Computed values

1. ZnSr2O3 in Immm: r²SCAN heat of formation -2.45 eV/atom
2. Ga2Cu2Ca2Ba2O6SeS(111) in Pmma: HSE06, as a correction to r2SCAN+rVV10 (remark: about 0.5 eV less on a face of like energy; the crystal distorts in a learned potential) ionization energy I from DFT-HSE06 4.29 eV, depth of the HSE06 conduction band edge below the vacuum level at the most stable surface 2.45 eV
3. Sn2Cl3F5 in C2/c: r²SCAN heat of formation -2.06 eV/atom
4. Zn2Cu6Os9NiH2 in P3m1: r²SCAN rigidity modulus 117 GPa, Young modulus 302 GPa
5. PtBa2Si2O7(001) in P-421m: r2SCAN+rVV10 (remark: the crystal distorts in a learned potential) semi-local DFT ionization potential (IP) 2.63 eV, electron affinity (semilocal DFT) 0.53 eV
6. Sc5Se2S6 in P4332, (211) surface: r2SCAN+rVV10 surface energy σ 0.70 J m⁻²
7. Ni2PrAs2(112) in P4/nmm, spin polarization neglected: r²SCAN surface energy σ 1.02 J m⁻²
8. BeCdSe2 in I-42d: HSE heat of formation -0.81 eV/atom
9. Hf2KN3 in I4/mmm: r²SCAN mass per unit volume 7.93 g/cm^3, atomization energy per atom 6.26 eV/atom
10. AuGaO2 in P63/mmc, (20-21) surface: r²SCAN (remark: may be polar) surface energy σ 1.03 J m⁻²
11. Cs2Ag2SiTe4 in Ibam: r2SCAN+rVV10 calculated minimum vertical gap between the valence and conduction bands 1.51 eV
12. TiRu2OsAl2 in P-3m1: r²SCAN bulk elastic modulus 234 GPa
13. SnGe9(211) in I-4: r2SCAN+rVV10 (remark: may be polar) surface energy σ 1.23 J m⁻²
14. ZnB6N6 in Cm: r²SCAN magnetization M 0.00 μ_B/atom
15. In2SiO5 in Pnnm: r2SCAN+rVV10 cell volume per atom 14.2 Å^3/atom
16. LiP3H2 in P21/c: derived from HSE06, and from the study of doping limits (r2SCAN, against HSE06's band edges) energy span from the hole-doping limit to the electron-doping limit 1.40 eV
17. V2Ni6O9 in R-3: HSE (remark: the magnetic order is undecided) magnetization M 0.24 μ_B/atom
18. Pd3Se2 in R32: r2SCAN+rVV10 heat of formation -0.30 eV/atom
19. SnNb2SeS4 in P21/c, (100) surface: r2SCAN+rVV10 workfunction 6.15 eV
20. IrCoGe2 in P21/m: r²SCAN heat of formation -0.21 eV/atom
21. Pt9Sc5Si7 in P-6: r²SCAN heat of formation -1.19 eV/atom
22. PdK2Te2 in Immm: r2SCAN+rVV10 bulk elastic modulus 27 GPa
23. Al3Zr4La2C3 in C2/m: r²SCAN cell volume per atom 19.0 Å^3/atom
24. NbTeI3 in P2/c: r2SCAN+rVV10 rigidity modulus 6 GPa, Young modulus 16 GPa
25. Cs2InRhTe2Se2 in P2/m: r2SCAN+rVV10 magnetization M 0.00 μ_B/atom
26. AgKO in I4/mmm: HSE cell volume per atom 22.6 Å^3/atom; vs expt.: volume = 22.40 Å³/atom (diffraction)
27. LuHf2CN5 in C2/m: r²SCAN mass per unit volume 7.38 g/cm^3, energy relative to the most stable decomposition products 161 meV atom⁻¹, atomization energy per atom 6.74 eV/atom
28. H2SiCO in Cmc21, gap: G0W0, wavelength: 193, thickness: 500: r2SCAN+rVV10 with independent particles and G0W0's gap, at 193 nm refractive index n at 193 nm (below the direct band gap) 1.80, birefringence at 193 nm (if below the direct band gap) 0.184
29. D019 Ir3W(0001): r²SCAN workfunction 5.42 eV
30. Rh4Ga4Cu6YLaO24 in P23: r²SCAN rigidity modulus 103 GPa, Young modulus 268 GPa
31. PtSiS in Pca21: G0W0 from r2SCAN (with r2SCAN's spin-orbit coupling added) calculated G0W0+SOC direct band gap 2.27 eV, calculated energy difference between the lowest direct and fundamental quasiparticle gaps (G₀W₀ including spin–orbit coupling) 0.42 eV
32. FeN in F-43m: r²SCAN magnetization M 0.00 μ_B/atom